Computed values

r²SCAN+SOC gives TaZr2Mo5 in I4/mmm a cell volume per atom of 17.3 Å^3/atom.
rigid-ion Morse (force field) predicts that NiGeO3 in R3c (remark: not the ground state) has a cell volume per atom of 9.5 Å^3/atom.
PET-OMat-S (machine-learned potential) gives orthorhombic Ni3V in Fmmm, No. 69 a cell volume per atom of 11.2 Å^3/atom. As measured, Ni3V (I4/mmm) has a volume of 11.31 Å³/atom (diffraction).
PBEsol predicts that Nb2CoRh5 in I4/mmm has a cell volume per atom of 13.8 Å^3/atom.
r²SCAN+rVV10 gives tetragonal Ni2PtCoFe2 in P4mm, No. 99 (-2.4% equibiaxial strain in (110)) a cell volume per atom of 11.7 Å^3/atom.
r²SCAN predicts that tetragonal AlMo4 in I4/m, No. 87 has a cell volume per atom of 15.4 Å^3/atom.
GFN1-xTB (tight binding) predicts that Ag4LiI5 in R-3m has a cell volume per atom of 28.3 Å^3/atom.
PET-OMat-S (machine-learned potential) predicts that triclinic Ga2ZnSTeSe2 in P1, No. 1 has a cell volume per atom of 25.9 Å^3/atom.